First-principles data

crystal & space group & method & V/N [Å³ per atom] & experiment \\
\hline
CaAu2 & Imma & PBEsol & 21.8 & volume = 21.88 Å³/atom (diffraction) \\
ScZr2 & P6/mmm & PBEsol & 22.1 & - \\